Computed values

1. Cs2RbTl3I6 (C2/m): WC calculated energy band gap 3.0 eV
2. Rb3RhClF5 (Cm): HSE06 volume 25 Å³ per atom
3. Rb2MoOCl5 (I4mm), +2% biaxial strain in the (110) plane, other dimensions held: LDA (remark: doubtful) effective mass of electrons 1.72 m₀
4. NaLaSi2O6 (P4/mmm): r²SCAN effective mass of electrons 0.37 m₀
5. As2Se3 (C2/m), at 3 GPa: rev-vdW-DF2 volume 22 Å³ per atom [measured: As2Se3 (C2/m) at ambient pressure: volume = 23.13 Å³/atom (diffraction)]
6. GaNbF8 (Cmmm): PET-MAD-S 1.6+D3(BJ) (machine-learned potential) lowest ω_opt(Γ) (< 0 if imaginary) 43.52 cm⁻¹
7. Be2IrZnO6 (R-3): r²SCAN volume 9 Å³ per atom
8. CaCePd2As2 (Pmma): PBEsol theoretical density 7.398 g/cm3, average nearest-neighbor distance 2.683 Å
9. Hf4MoGa (P4/mcc): HSE06 volume 20 Å³ per atom
10. C6H10Cl4N4Ni (P-1): MACE-MPA-0 (machine-learned potential) (remark: doubtful: it includes the strain energy of another functional's geometry) formation energy from the elements -0.2 eV atom⁻¹
11. SrCa2Ga4O9 (R32): G0W0+BSE RI at 589 nm (incl. excitons) 2.001
12. Fe5Ga (P4/mmm): optPBE-vdW volume 12 Å³ per atom
13. BiInSb2Te6 (C2), Imm2-ordered, unlike-pair fraction 67%: PBEsol DOS near EF (about ±0.4 eV) 0.452 states/eV per atom
14. Ag5FCl4 (I4/mmm), +1.2% biaxial strain in the (001) plane: r²SCAN volume 22 Å³ per atom
15. In5Ga2Sb7 (R3m): MACE-MPA-0 (machine-learned potential) (remark: without LO-TO splitting) highest phonon wavenumber at q = 0 (without LO–TO splitting) 191 cm⁻¹
16. BeSiAs2 (Amm2): revTPSS formation energy from the elements -0.1 eV atom⁻¹
17. HfNbN (P4/nmm): PBEsol+DMFT max. long-lived d moment (PM state) 0.093 μB, maximum short-time (τ = 0) d-shell moment 1.707 μB, ratio of the quasiparticle effective mass to the band mass 1.075
18. ordered In0.125Ga0.375Al0.5As (R3m): HSE06 formation energy from the elements -0.5 eV atom⁻¹
19. Pu3Sn (P4mm), (100) in-plane biaxial strain of +0.5%: PBEsol (remark: doubtful: the result may have an error that comes from the set-up or the analysis) highest spin moment of any atom 5.015 μB
20. CaAu5Ga2 (Immm): OFR2 (remark: doubtful: it includes the strain energy of another functional's geometry) formation energy from the elements -0.4 eV atom⁻¹
21. N2O (Pnma), at 2 GPa: LDA calculated energy band gap 5.7 eV
22. PdCu2Al3 (P4/mmm), (001) in-plane biaxial strain of +0.8%: r²SCAN lattice constant a 3.074 Å, c-axis length 8.544 Å, theoretical density 6.467 g/cm3, average nearest-neighbor distance 2.590 Å, minimum first-shell coordination distance d_min of Al 2.571 Å, maximum first-shell Al–neighbour separation r_max 3.074 Å
23. Co2In3 (P-3m1): PET-OMat-S (machine-learned potential) arithmetic mean of the Voigt and Reuss shear moduli 47.18 GPa, Hill-averaged Young's modulus 121.8 GPa, elastic stiffness constant C11 153.5 GPa, elastic stiffness constant C12 74.53 GPa, elastic stiffness constant C13 55.97 GPa, elastic stiffness constant C33 194.4 GPa
24. wurtz-stannite MgCu2SiS4: r2SCAN0 calculated Eg^dir 4.077 eV [measured: band gap = 3.2 eV (powder, UV/Vis/NIR diffuse reflectance)]